Calculated properties

Compound & Space group & System & experiment & Method & Calculated bandgap [eV] \\
\hline
PdCu8 & I4/mmm & (100) surface, 7.6 Å film & - & HISS & 0.00 \\
tetragonal Zn$_2$Pd$_2$Ca(100) surface & I4/mmm, #139 & 6.1 Å thin film & - & r²SCAN+D3(BJ)-ATM & 0.00 \\
ZrSnTe4 & Cmc21 & sheet, 1 layer & - & GW (G0W0@r²SCAN) & 1.60 \\
tetragonal AlIn$_2$Zr(100) surface & I4/mmm, #139 & 6.2 Å thin film & - & DFT-PBEsol & 0.00 \\
RhSn4 & Ccce & (010) surface, 11.5 Å film & - & DFT (r2SCAN) & 0.00 \\
monoclinic AlIn$_2$PSb$_2$ & Pm, #6 & - & - & hybrid DFT (HSE06) & 0.46 \\
Mn2Bi3 & - & (0001) film, about 9 Å thick & - & DFT (r2SCAN) & 0.00 \\
4H-lead iodide & P6$_3$mc, #186 & nanosheet, 1L nanosheet & PbI2 (P63mc): optical gap = 2.58 eV (nanostructure, 3 layers, 3 nm, 4 K, exciton photoluminescence peak wavelength) & rev-vdW-DF2 & 2.53 \\
GaZnNi$_4$Hf$_2$ & - & (10$\bar{1}$0)-oriented film, ~10 Å thick & - & hybrid DFT (HSE06) & 0.00 \\
Cu3Au-type Ni$_3$Mn(311) surface & - & 6.3 Å thin film & bulk Ni3Mn (ordered fcc, Pm-3m): band gap = 0 eV (metallic, no gap) & hybrid DFT (HSE06) & 0.00 \\
monoclinic Al$_2$Ga$_4$AsSb$_5$(100) surface & C2, #5 & 6.4 Å thin film & - & DFT (r2SCAN) & 0.33 \\
monoclinic InPdCa$_4$(110) surface & C2/c, #15 & 14.5 Å thin film & - & vdW-DF2 & 0.00 \\